PBEsol run on vanadium disilicide (VSi₂) (space group Fddd, No. 70), (001) facet, 12.5 Å film finished: work function Φ = 4.3 eV; vs measured: VSi2 (P6222): work function 3.2 eV (298 K)
r2SCAN+SOC run on ThB12 (space group Fm-3m), (001) surface, 3.8 Å film finished: work function Φ = 5.0 eV
PBEsol run on Hf₆CN₅ (100) (space group C2/m, No. 12), 6.8 Å film finished: work function Φ = 2.3 eV
LDA run on NbWSe₄ (space group Cm, No. 8), two-dimensional structure, 2 layers finished: work function Φ = 5.7 eV
LDA run on nickel monotelluride (NiTe), slab cut parallel to the (10-10) plane, about 14 Å thick, with Se for the outermost Te finished: work function Φ = 5.1 eV
PBE run on PtAu (11-20) (space group P-6m2, No. 187), 6.9 Å film finished: work function Φ = 5.1 eV
optB88-vdW run on ZrCuSiAs (100) (space group P4/nmm, No. 129), 5.5 Å film finished: work function Φ = 4.6 eV
PBE run on TiSTe, neutral Ti vacancy in a sheet, under +1% of biaxial strain in its plane, 36-atom cell (remark: doubtful) finished: work function Φ = 5.4 eV
WC run on BiPd (11-20) (space group P6₃/mmc, No. 194), 6.5 Å film finished: work function Φ = 4.3 eV
r2SCAN run on CaPd₂As₂ (100) (space group I4/mmm, No. 139), 6.4 Å film (remark: doubtful) finished: work function Φ = 4.0 eV
HSE06 run on 3R graphite (carbon), two-dimensional structure, 3 layers finished: work function Φ = 4.3 eV; vs measured: C (graphene monolayer, P63/mmc): work function 4.4 eV (monolayer, UPS)
r2SCAN run on Sc₃In₂GaN₆ (010) (space group C2/m, No. 12), 4.8 Å film finished: work function Φ = 3.9 eV